First-principles data

| crystal | space group | case | method | remark | result | observed |
|---|---|---|---|---|---|---|
| tetragonal molybdenum digermanide | - | Cd_{Ge}, 1/18 substitution | PBEsol+DMFT | - | maximum long-time d-shell magnetic moment in the paramagnetic phase 0.157 μB; largest equal-time local magnetic moment of any d shell 1.732 μB | - |
| Sr2Ag2Ga | No. 15 | - | DFT (PBEsol) | - | Debye temperature from elastic constants 187.3 K | - |
| GaAl3N4 | No. 115 | V_{N}^× (next to 2 Al and 2 Ga), 32-site supercell | hybrid DFT (HSE06) | - | theoretical largest spacing between adjacent energy levels near the Fermi level 2.477 eV; theoretical E_LUMO − E_HOMO 0.000 eV | Al0.75Ga0.25N (alloy, wurtzite, P63mc): band gap 5.25 eV (film, 300 K, deep-UV photoluminescence) |
| (010)-oriented Li2BrI surface | No. 8 | 10.8 Å slab | DFT (PBEsol) | - | ionization potential (IP) 6.61 eV | - |
| MoPtNi2 | No. 62 | Au_{Pt}, 1/8 substitution | DFT (r2SCAN) | - | lattice parameter a 9.278 angstrom; unit-cell parameter b 4.313 angstrom; c-axis lattice parameter 5.153 angstrom; doped-site bond distance d_avg, averaged over the 12 nearest neighbours 2.669 angstrom; relative change in mean atomic volume 0.478 % | - |
| (001)-oriented V2Rh3 surface | No. 71 | 20.6 Å slab | HSEsol | doubtful: it includes the strain energy of another functional's geometry | surface energy 2.48 J m⁻² | - |
| YbBi2O4I | P4/mmm | neutral Bi-on-I antisite, 32-atom cell | hybrid DFT (HSE06) | - | DOS near EF (about ±0.4 eV) 0.409 states/eV per atom | - |
| Zr2Ti2NbN5 | No. 160 | V_{Zr}^× (site 2 of 2), 40-atom supercell, referenced to the pure elements | PET-OMat-S (machine-learned potential) | doubtful: the cells may differ in a second way, such as a distortion that only some of them made, so their differences needn't come from the stated change | formation energy 2.63 eV | - |
| YNi3AlTl | No. 74 | - | hybrid DFT (HSE06) | - | theoretical VBM–CBM gap 0.00 eV | - |
| Ca5SbP2 | Fmmm | S substituting for P, 1 in 8 | SCAN+rVV10 | - | DOS near EF (about ±0.4 eV) 0.271 states/eV per atom | - |
| Ti2Pt2Pd | No. 127 | V_{Pd}^×, 30-atom supercell, referenced to the pure elements | DFT-LDA | doubtful: it includes the strain energy of another functional's geometry | formation energy 2.65 eV | - |
| Cu2CdGeSe2Te2 | Fmm2 | As substituting for Te, 1 in 8 | hybrid DFT (HSE06) | - | ΔE_sub 1.06 eV | - |
| FeSeO3F | No. 14 | S_{O} (site 1 of 3), 1/24 substitution | LDA+U | not the ground state | M_tot per cell 40 μB; largest atomic spin magnetic moment 4.156 μB | - |
| Ti4MnCu | P4/mmm | Zr substituting for Ti (13-fold site), 1 in 16 | optPBE-vdW | - | DOS near EF (about ±0.4 eV) 1.302 states/eV per atom | - |
| NaPSe3 | No. 12 | - | HSEsol | - | theoretical lowest direct bandgap 2.377 eV | - |
| HfCl2Br2 | No. 13 | vanadium replacing Hf, 1/6 substitution | HSE06+D3(BJ) | - | theoretical E_LUMO − E_HOMO 2.132 eV; M_tot per cell 1 μB; largest atomic spin magnetic moment 1.047 μB | - |
| NiAl8 | No. 139 | Si_{Al} (next to 11 Al and 1 Ni), 1/24 substitution | OFR2 | doubtful: it includes the strain energy of another functional's geometry | ΔE_sub 0.42 eV | - |
| CuMnBiSe3 | No. 11 | - | DFT (r2SCAN) | not the ground state | magnetization M 0.83 μB per atom | - |
| Ca2PdAu | - | (010) thin film, ~9 Å thick, indexed on the ordered crystal's axes, outermost Au replaced by Cu | HISS+SOC | doubtful | DOS near EF (about ±0.2 eV) 0.373 states/eV per atom | - |
| IrNiGe2 | No. 26 | - | DFT (r2SCAN) | - | DOS near EF (about ±0.4 eV) 0.301 states/eV per atom | - |
| Au3In4Sn2 | No. 119 | - | DFT (r2SCAN) | - | E_f -0.24 eV atom⁻¹ | - |
| (11-20)-oriented NiCuF6 surface | No. 148 | 4.9 Å slab | hybrid DFT (HSE06) | - | theoretical VBM–CBM gap 2.98 eV | - |
| (010)-oriented Ag2CdSiSeTe3 surface | No. 8 | 4.4 Å slab | HISS+SOC | - | theoretical lowest direct bandgap 2.803 eV | - |
| Hf2Ti3C4 | C2/m | B substituting for C (next to 1 Hf and 5 Ti), 1 in 12 | hybrid DFT (HSE06) | - | DOS near EF (about ±0.4 eV) 0.209 states/eV per atom | - |